compound; symmetry; system; measured; method; volume [Å³ per atom]
hexagonal WSi2; P6_222, No. 180; -; WSi2 (I4/mmm): volume = 13.48 Å³/atom (diffraction); DFT-PBE; 13.6
Sn4Ge7Si; P3m1, No. 156; -0.8% isotropic strain within the (0001) plane; -; GFN1-xTB (tight binding); 26.4
Ba2AsTaO6; P4/mmm, No. 123; -; -; DFT (r2SCAN); 14.1
Se; P21/c; -; volume = 29.81 Å³/atom (299 K, diffraction); MACE-MPA-0+D3(BJ) (machine-learned potential); 31.3
Cd4Te3Se; P-43m, No. 215; -; -; DFT (LDA); 31.6
TiMoN2; P6_3/mmc, No. 194; +1% isotropic strain within the (0001) plane; -; DFT (LDA); 9.6
HfZrTi2O8; Pm, No. 6; +3% [010] uniaxial strain; -; MACE-MPA-0 (machine-learned potential); 11.5
CaCl2-type CaBr2; Pnnm; +0.5% uniaxial strain along [010]; unstrained CaBr2 (Pnnm): volume = 32.74 Å³/atom (diffraction); DFT-PBEsol; 32.0
Au4SnSb; R3; at 8 GPa; -; DFT (r2SCAN); 19.4
SnSi7C8; Cm, No. 8; +0.5% isotropic strain within the (001) plane; -; DFT-PBEsol; 11.0
Ru; Im-3m, No. 229; -; Ru (P63/mmc): volume = 13.57 Å³/atom (diffraction); EAM (force field); 13.4
MgHg4S4Se; R3m, No. 160; -; -; PET-OMat-S (machine-learned potential); 26.9